First-principles data

AlBN<sub>2</sub> (space group Pm, No. 6), +2% uniaxial strain along [100] by DFT-LDA → atomic volume 9.2 Å^3/atom
InGaSe2 (space group P3m1), at 0.5 GPa by vdW-DF3-opt1 → atomic volume 26.0 Å^3/atom
In<sub>3</sub>PAsN (space group Imm2, No. 44) by r2SCAN+D3(BJ)-ATM+SOC → atomic volume 22.4 Å^3/atom
K<sub>2</sub>InBiCl<sub>6</sub> (space group R3, No. 146) by BEEF-vdW → atomic volume 36.2 Å^3/atom
ordered Mg<sub>2</sub>Si<sub>0.5</sub>Ge<sub>0.5</sub>O<sub>4</sub> (space group P3m1, No. 156) by rigid-ion Morse (force field) → atomic volume 11.1 Å^3/atom
CuAlSe<sub>2</sub> (space group Pm, No. 6), at 0.5 GPa by vdW-DF2 → atomic volume 23.7 Å^3/atom [measured: CuAlSe2 (I-42d) at ambient pressure: volume 21.54 Å³/atom (diffraction)]
ordered Mg<sub>0.5</sub>Zn<sub>0.5</sub>S (space group R3m, No. 160) by DFT (r2SCAN) → atomic volume 21.0 Å^3/atom
InGaBP<sub>3</sub> (space group P3m1, No. 156), -0.5% biaxial strain in the (0001) plane by hybrid DFT (HSE06) → atomic volume 18.8 Å^3/atom
cubic BaZrO<sub>3</sub> (space group Pm-3m, No. 221) by DFT-LDA → atomic volume 14.3 Å^3/atom [measured: volume 14.73 Å³/atom (diffraction)]
Sc<sub>2</sub>SeO (space group R-3m, No. 166) by DFT (PBEsol) → atomic volume 14.9 Å^3/atom
CsAuS<sub>2</sub> (space group P4/mbm, No. 127) by DFT (r2SCAN) → atomic volume 29.6 Å^3/atom
GeSi<sub>6</sub>C (space group R3m, No. 160), at 10 GPa by GFN1-xTB (tight binding) → atomic volume 18.2 Å^3/atom
RuRhPtAl<sub>3</sub> (space group Amm2, No. 38), -3% biaxial strain in the (001) plane by hybrid DFT (HSE06) → atomic volume 12.9 Å^3/atom
Hf<sub>3</sub>Ti<sub>3</sub>Mo<sub>2</sub>WCu<sub>3</sub> (space group Imm2, No. 44) by hybrid DFT (HSE06) → atomic volume 16.3 Å^3/atom
ordered Ta<sub>0.375</sub>Nb<sub>0.625</sub> (space group P4/mmm, No. 123) by HSE12s+SOC → atomic volume 17.9 Å^3/atom
KO<sub>2</sub>Cl (space group Cmcm, No. 63) by DFT (PBEsol) → atomic volume 17.9 Å^3/atom [measured: volume 18.07 Å³/atom (293 K, diffraction)]
Ag2HgCl2Br2 (space group C2) by GFN1-xTB (tight binding) (remark: doubtful: it relaxed to a cell whose proportions differ from the given one's by over 8%) → atomic volume 32.3 Å^3/atom
SnPbGe2Si8 (space group P1) by HISS → atomic volume 22.5 Å^3/atom
ordered Cd<sub>0.5</sub>Zn<sub>0.5</sub>S (space group Cm, No. 8) by MACE-MPA-0 (machine-learned potential) → atomic volume 23.0 Å^3/atom
Cu<sub>3</sub>PS<sub>4</sub> (space group P-43m, No. 215) by rSCAN → atomic volume 17.2 Å^3/atom [measured: Cu3PS4 (Pmn21): volume 17.52 Å³/atom (diffraction)]
HfPtTi<sub>2</sub>S<sub>8</sub> (space group P3m1, No. 156) by r2SCAN+rVV10 → atomic volume 20.1 Å^3/atom
SrPd2In (space group P63/mmc) by HSEsol → atomic volume 23.1 Å^3/atom
SrCa5S6 (space group C2/m) by HSE12+SOC → atomic volume 23.8 Å^3/atom
Pb2Si2CGe3 (space group Cm) by DFT-LDA → atomic volume 21.5 Å^3/atom
ordered Sc<sub>0.5</sub>Al<sub>0.5</sub>N (space group P4mm, No. 99) by DFT (r2SCAN) → atomic volume 10.0 Å^3/atom
ordered CaHg<sub>0.5</sub>Zn<sub>0.5</sub>S<sub>2</sub> (space group R3m, No. 160) by DFT (PBEsol) → atomic volume 25.9 Å^3/atom
Mg<sub>3</sub>Te<sub>2</sub>S (space group Cc, No. 9) by vdW-DF3-opt2 → atomic volume 29.6 Å^3/atom
Al8P5Sb3 (space group Pm), +0.75% biaxial strain in the (010) plane by DFT (r2SCAN) → atomic volume 23.8 Å^3/atom
CdAl<sub>2</sub>SeTe<sub>3</sub> (space group P1, No. 1), -1.5% uniaxial strain along [010] by DFT (PBEsol) → atomic volume 30.0 Å^3/atom
C1 Fe1 Mg1 Ni2 (space group P4/mmm), -1.5% strain applied along the [100] axis by DFT (PBEsol) → atomic volume 10.5 Å^3/atom
SrCuAs (space group P6<sub>3</sub>/mmc, No. 194) by DFT (r2SCAN) → atomic volume 22.3 Å^3/atom
LuCoH<sub>6</sub> (space group R-3m, No. 166), +1.5% biaxial strain in the (0001) plane by DFT (PBEsol) → atomic volume 6.9 Å^3/atom